dicobalt carbide(100) in Pnnm, #58 (6.5 Å film) was studied in r2SCAN, where its computed band gap equals 0.0 eV.
Sc3AlGa2N6 in C2/m was studied in r²SCAN0, where its computed band gap equals 3.6 eV.
Within rev-vdW-DF2, an isolated sheet of GeSb2Se4 in R3m, #160 (1 layer) (remark: doubtful: the gap is so narrow that the bands may be crossed or inverted) is found to have a computed band gap of 0.1 eV.
Within RPBE, an isolated sheet of alpha-molybdic anhydride in Pnma, #62 (2 layers) is found to have a computed band gap of 1.5 eV. In the lab, bulk MoO3 (Pnma) shows a band gap of 2.9 eV (crystalline).
Within PBE, HfCoNiSi2 in I-4m2, #119 is found to have a computed band gap of 0.0 eV.
Within PBE, Cu2Sb-type diiron arsenide is found to have a computed band gap of 0.0 eV. When it is measured, the band gap is 0 eV (metallic, no gap).
c-elemental silicon(110) (7.7 Å film, hydrogen-capped) was studied in HSE06@PBE, where its computed band gap equals 1.9 eV. As measured, bulk Si (crystalline, Fd-3m) has a band gap of 1.1 eV.
Within LDA, the (11-20) surface of L11 PtPd in R-3m (5.6 Å film) is found to have a computed band gap of 0.0 eV.
The (11-20) surface of CdAl2HfO6 in P-3m1 (5.1 Å film) was studied in PBE, where its computed band gap equals 2.4 eV.
LaY2AlO6 in Cmc21 was studied in HSE06@PBE, where its computed band gap equals 6.2 eV.
Within revPBE, monoclinic LaTaO4 in P21/c is found to have a computed band gap of 3.5 eV.
Within PBEsol, B2 ScRu(110) in Pm-3m, #221 (18.2 Å film) is found to have a computed band gap of 0.0 eV.
SrPbTe2(11-20) in R-3m, #166 (9.4 Å film) was studied in HSE06@PBE, where its computed band gap equals 2.1 eV.
Within HSE06@PBE, yttrium oxide chloride in P4/nmm, #129 is found to have a computed band gap of 6.4 eV.
Within r²SCAN+D3(BJ), fluorite-type lutetium dihydride(111) in Fm-3m, #225 (11.6 Å film) is found to have a computed band gap of 0.0 eV. Experimentally, bulk LuH2 (cubic fluorite, Fm-3m) has a band gap of 0 eV (metallic, no gap).
Within PBE+D3(BJ), Ga3AlAs4(010) in Cm, #8 (4.1 Å film) is found to have a computed band gap of 1.9 eV. Experiment gives Ga0.75Al0.25As (alloy, F-43m) a band gap of 1.81 eV (film, 300 K, direct, reflectivity).
YScInN3(100) in Imm2, #44 (5.0 Å film) was studied in PBE, where its computed band gap equals 0.0 eV.
Within LDA, an isolated sheet of InGaSe2 in R3m, #160 (2 layers) is found to have a computed band gap of 0.9 eV.
Within WC, a (11-20)-oriented film of VTaC2 (about 9 Å thick ({110} on the underlying cubic axes), with W for the outermost V) is found to have a computed band gap of 0.0 eV.
Within GLLB-SC, MoSeTe in P-3m1 is found to have a computed band gap of 0.6 eV.
Ga2AlP2As(11-20) in P3m1, #156 (7.9 Å film) was studied in HSE06@PBE, where its computed band gap equals 1.9 eV.
Within PBEsol, In4GaPAs4(010) in Imm2, #44 (6.3 Å film) (remark: doubtful: the gap is so narrow that the bands may be crossed or inverted) is found to have a computed band gap of 0.1 eV.
An isolated sheet of indium(II) sulfide was studied in LDA, where its computed band gap equals 1.8 eV.
CsCNS(100) in Pnma, #62 (7.9 Å film) was studied in r2SCAN, where its computed band gap equals 4.8 eV.
trigonal barium silicide(11-20) in P-3m1, #164 (4.1 Å film) was studied in PBEsol, where its computed band gap equals 0.0 eV. When bulk BaSi2 (orthorhombic, BaSi2 type, Pnma) is measured, the band gap is 1.3 eV (300 K, indirect; one of two listed values).
Within PBEsol, InGaPSb(11-20) in R3m, #160 (6.3 Å film) (remark: doubtful: the gap is so narrow that the bands may be crossed or inverted) is found to have a computed band gap of 0.1 eV.
Ba2ZrTiO6 in P4mm, #99 was studied in PBEsol, where its computed band gap equals 2.3 eV. In the lab, Ba2ZrTiO6 (alloy, Pm-3m) shows a band gap of 3.3 eV (diffuse reflectance).
chalcopyrite copper aluminium ditelluride(110) (10.8 Å film) was studied in HSE06, where its computed band gap equals 1.7 eV. When bulk CuAlTe2 (I-42d) is measured, the band gap is 2.06 eV.
Within HSE06@PBE, Li3Sb in Immm is found to have a computed band gap of 1.2 eV. When Li3Sb (α, Na3As type, P63/mmc) is measured, the band gap is 1.0 eV (thermal gap, approximate).
Within HSE06, an isolated sheet of BiSbSe3 in R3m, #160 (3 layers) is found to have a computed band gap of 0.5 eV.
Within LDA, TaNbW2Mo2(010) in Amm2, #38 (9.0 Å film) is found to have a computed band gap of 0.0 eV.
Within optB88-vdW, NbMo2WSe8 in Pmm2, #25 is found to have a computed band gap of 0.0 eV.